DFT results

DFT (PBEsol) run on tetragonal LiAgGa₂S₄ in I4̄2m, no. 121, +1.2% equibiaxial strain in (001) finished: atomic volume = 20 Å^3/atom
rSCAN run on cubic NaCdP in F4̄3m, no. 216 finished: atomic volume = 22 Å^3/atom
r2SCAN meta-GGA run on Cu2HgBrCl2I in P1, -0.8% biaxial strain in the (001) plane finished: atomic volume = 27 Å^3/atom
r2SCAN meta-GGA run on Cu2Te2S in C2/m, -1.5% biaxial strain in the (001) plane finished: atomic volume = 22 Å^3/atom
r2SCAN meta-GGA run on orthorhombic Ce₂FeCo₃P₄ in C222, no. 21 (remark: doubtful) finished: atomic volume = 15 Å^3/atom
rVV10 run on trigonal Sn₂PtS₃Se₃ in P3m1, no. 156, at p = 2 GPa finished: atomic volume = 22 Å^3/atom
AM05 run on monoclinic BeCd₃Te₃S in Cm, no. 8 finished: atomic volume = 28 Å^3/atom
r2SCAN meta-GGA run on rhombohedral CsBaSrO₆I in R3, no. 146 finished: atomic volume = 19 Å^3/atom
DFT (PBEsol) run on trigonal PtAl₃ in P3̄m1, no. 164 finished: atomic volume = 16 Å^3/atom
MACE-MPA-0 (machine-learned potential) run on triclinic LiAgMgSiSe₃Te in P1, no. 1 finished: atomic volume = 26 Å^3/atom
r2SCAN+D3(BJ)-ATM run on hexagonal ScTiB₄ in P6/mmm, no. 191, superlattice period 2 + 2 finished: atomic volume = 9 Å^3/atom
DFT (PBEsol) run on Zr2Co in I4/mcm finished: atomic volume = 18 Å^3/atom; vs experiment: volume 18.62 Å³/atom (diffraction)
PET-MAD-S 1.6+D3(BJ) (machine-learned potential) run on orthorhombic PbCd₄Se₅ in Imm2, no. 44 finished: atomic volume = 30 Å^3/atom
MACE-MPA-0 (machine-learned potential) run on cubic ordered Mg₀.₅Zn₀.₅Y in Fm3̄m, no. 225 finished: atomic volume = 25 Å^3/atom
DFT-LDA run on orthorhombic ordered In₀.₇₅Al₀.₂₅As₀.₅Sb₀.₅ in Pmm2, no. 25, uniaxially strained by +1% along [010] finished: atomic volume = 29 Å^3/atom
HSE06+D3(BJ) run on trigonal Sc₂CH₂ in P3̄m1, no. 164 finished: atomic volume = 10 Å^3/atom
r2SCANh run on monoclinic ordered Ga₀.₂₅In₀.₇₅P₀.₇₅Sb₀.₂₅ in Cm, no. 8 finished: atomic volume = 26 Å^3/atom
HSE06 hybrid DFT run on trigonal Al₂B₄As₃Sb₃ in P3m1, no. 156 finished: atomic volume = 19 Å^3/atom
HSEsol run on SrSnS3 in C2/m finished: atomic volume = 24 Å^3/atom
vdW-DF-cx run on tetragonal InTl₂ in I4/mmm, no. 139 finished: atomic volume = 28 Å^3/atom
DFT (PBEsol) run on orthorhombic In₂Te in Cmcm, no. 63, +1% equibiaxial strain in (100) finished: atomic volume = 30 Å^3/atom
DFT (PBEsol) run on hexagonal ordered Cd₀.₅Mg₀.₅O in P6₃/mmc, no. 194 finished: atomic volume = 16 Å^3/atom
optPBE-vdW run on rhombohedral Ge₃Sc₂Se₂Te₄ in R3m, no. 160 finished: atomic volume = 28 Å^3/atom
EAM (force field) run on CuAl2-type Ta₂Ni in I4/mcm, no. 140, +3% equibiaxial strain in (001) finished: atomic volume = 16 Å^3/atom; vs experiment: unstrained Ta2Ni (I4/mcm): volume 15.69 Å³/atom (diffraction)
r2SCAN+D3(BJ) run on SbSeCl in C2/m finished: atomic volume = 28 Å^3/atom
PET-MAD-S 1.6 (machine-learned potential) run on tetragonal ordered Hg₀.₂₅Cd₀.₅Zn₀.₂₅Te in I4̄, no. 82 finished: atomic volume = 33 Å^3/atom
optPBE-vdW run on monoclinic TiV₃Mo₂Ru₂N₄ in C2, no. 5 finished: atomic volume = 11 Å^3/atom
SevenNet-0 (machine-learned potential) run on orthorhombic Mn₅Ru in Cmmm, no. 65 (remark: doubtful: it relaxed to a cell whose proportions differ from the given one's by over 8%) finished: atomic volume = 11 Å^3/atom
LAK run on rhombohedral LiSnAs in R3̄m, no. 166, -2% equibiaxial strain in (101̄0) finished: atomic volume = 24 Å^3/atom
MS0 run on trigonal LaMnAsO₆ in P312, no. 149 finished: atomic volume = 12 Å^3/atom
vdW-DF3-opt2 run on monoclinic BiO₂ in C2/c, no. 15, uniaxially strained by -2.4% along [100] finished: atomic volume = 14 Å^3/atom; vs experiment: unstrained BiO2 (C2/c): volume 13.98 Å³/atom (diffraction)
HSE06 hybrid DFT run on hexagonal CuS in P6₃mc, no. 186 finished: atomic volume = 17 Å^3/atom; vs experiment: CuS (P63/mmc): volume 16.82 Å³/atom (55 K, diffraction)